DFT results

compound & space group & case & functional & remark & result & lab value \\
\hline
trigonal CaMg2Sb2 & P-3m1 & -1.2% axial strain in the [1-100] direction & PBE & - & a 4.651 angstrom; c lattice constant 7.603 angstrom; density 3.843 g cm⁻³; average distance from each atom to its closest neighbor 2.935 angstrom; minimum first-shell distance around Sb 2.854 angstrom; longest Sb bond length in the first coordination shell 3.280 angstrom & unstrained CaMg2Sb2 (Al2CaSi2 type, P-3m1): a = 4.66, c = 7.58 Å (X-ray diffraction), density 3.95 g/cm³ (direct density measurement) \\
CdP2 & Pa-3 & - & PBE & - & density of electronic states g(E) within roughly 0.4 eV on either side of the Fermi level 0.488 states/eV per atom; ΔE relative to P43212 327.7 meV per atom & - \\
rock-salt SrS & - & (110) biaxial strain, ε = +1.2% & PBE & - & cell volume per atom 28.3 Å3/atom & unstrained SrS (Fm-3m): volume 27.14 Å³/atom (diffraction) \\
RuNiAl2 & P4/mmm & - & RPBE & - & density of electronic states g(E) within roughly 0.2 eV on either side of the Fermi level 0.363 states/eV per atom; mean magnitude of the group velocity on the Fermi surface 5.143 10⁵ m/s & - \\
cubic perovskite MgTiO3 & - & - & PBEsol & - & K_0 194 GPa & MgTiO3 (R-3): bulk modulus 161 GPa (single crystal, high-pressure single-crystal X-ray diffraction) \\
AuBiZr2O6 & P4/mmm & - & MACE-MPA-0 (machine-learned potential) & - & lowest Γ-point phonon frequency excluding acoustic modes (imaginary reported as negative) -161.1 cm^-1 & - \\
rhombohedral InGaSeTe & R3m & - & PBE+D3(BJ) & without LO-TO splitting & highest Γ-point phonon frequency 245 cm^-1 & - \\
Zr2Nb3N5 & R-3m & - & PBE & - & cell volume per atom 11.3 Å3/atom & - \\
CdSiN2 & R3m & -1% biaxial strain in the (0001) plane & PBEsol & - & ε_⊥ (normal to the (0001) plane) 0.526 % & - \\
cubic KSrNbPO6 & F-43m & - & MACE-MPA-0 (machine-learned potential) & - & K_0 171 GPa & - \\
tetragonal Cd2ZnS2Se & I-4m2 & (001) biaxial strain, ε = -0.5% & PET-OMat-S (machine-learned potential) & without LO-TO splitting & highest Γ-point phonon frequency 283 cm^-1 & - \\
B2 TiAu & Pm-3m & - & PBEsol & - & a 3.229 angstrom; density 12.08 g cm⁻³; average distance from each atom to its closest neighbor 2.796 angstrom & a = 3.254 Å (diffraction) \\
rhombohedral Ge3Si3N8 & R3 & (10-10) biaxial strain, ε = +2% & PBEsol & - & cell volume per atom 10.7 Å3/atom & - \\
hexagonal Li3Bi & P63/mmc & - & MS2 & - & computed E_g 0.38 eV & Li3Bi (Fm-3m): band gap 0.7 eV (thermal gap) \\
cubic AlN & F-43m & (111) biaxial strain, ε = -1% & PBE & - & cell volume per atom 10.5 Å3/atom & unstrained AlN (P63mc): volume 10.43 Å³/atom (diffraction) \\
rhombohedral K2ClBr & R-3m & (0001) biaxial strain, ε = -2% & PBEsol & without LO-TO splitting & highest Γ-point phonon frequency 150 cm^-1 & - \\
orthorhombic InAlAsSb & Pmm2 & uniaxially strained by +3.6% along [001], zero transverse strain & PBEsol & - & lowest Γ-point phonon frequency excluding acoustic modes (imaginary reported as negative) 57.43 cm^-1 & - \\
monoclinic Sn5Ge11 & Pm & (001) biaxial strain, ε = +0.8% & HSE06 & doubtful: the step to a band edge, which was taken from another method's bands, may not hold here & computed E_g 0.00 eV & - \\
monoclinic Ga2Al2NP3 & Pm & - & GFN1-xTB (tight binding) & - & cell volume per atom 19.3 Å3/atom & - \\
rutile HfO2 & P42/mnm & - & r2SCAN & - & cell volume per atom 12.4 Å3/atom & HfO2 (P21/c): volume 11.53 Å³/atom (diffraction) \\
Ca2RuPbO6 & P4/mmm & - & PBEsol & - & net spin moment 0.23 μB/atom & - \\
hexagonal ReB2 & P63/mmc & -1% uniaxial strain along [1-100] & PBEsol+SOC & - & density of electronic states g(E) within roughly 0.2 eV on either side of the Fermi level 0.221 states/eV per atom & - \\
orthorhombic GeS & Pnma & (100) biaxial strain, ε = +2% & LDA & - & computed E_g 1.00 eV & unstrained GeS (Pnma): band gap 1.65 eV \\
orthorhombic YCr2Fe4Ge6 & Cmcm & - & PBE & - & a 8.197 angstrom; unit-cell parameter b 17.74 angstrom; c lattice constant 5.118 angstrom & - \\
orthorhombic PdS2 & Pbca & (001) biaxial strain, ε = +1% & vdW-DF-cx & doubtful & density of electronic states g(E) within roughly 0.4 eV on either side of the Fermi level 0.260 states/eV per atom & - \\
hexagonal WMoS2Te2 & P-6m2 & -1.5% axial strain in the [1-100] direction & rVV10 & - & average transverse strain 0.316 % & - \\
orthorhombic Cd3F2Br2Cl2 & Fmmm & +1% axial strain in the [010] direction & HSE06@PBE & - & computed E_g 3.51 eV & - \\
monoclinic SnSiGe2O8 & C2/m & C2/m chemical order, 33% hetero-pairs & MACE-MPA-0 (machine-learned potential) & - & Voigt–Reuss–Hill shear modulus 123.7 GPa; isotropic Young's modulus in the Voigt–Reuss–Hill (VRH) scheme 309.8 GPa; frequency of the highest optical mode at Γ in the computed cell 842.5 cm^-1; energy relative to the ordered P-1 structure 19.36 meV per atom; Poisson's ratio (Voigt–Reuss–Hill average) 0.252; speed of sound (longitudinal, polycrystalline) 8.017 km s⁻¹ & - \\
tetragonal Cu2ZnHfSe4 & I-42m & - & PBE & doubtful & conduction-band effective mass 0.56 m0 & - \\
cubic Rb2LiGdCl6 & Fm-3m & - & PBE+U & - & E_form -2.48 eV per atom & - \\
GeSe & - & two-dimensional (2D) nanosheet, both in-plane lattice constants changed by -3% & LDA & - & lowest Γ-point phonon frequency excluding acoustic modes (imaginary reported as negative) 68.61 cm^-1 & - \\
Hg3Sn & C2/m & - & PBEsol & - & mean bond length between the Hg site and its 12 nearest neighbours 3.406 angstrom & - \\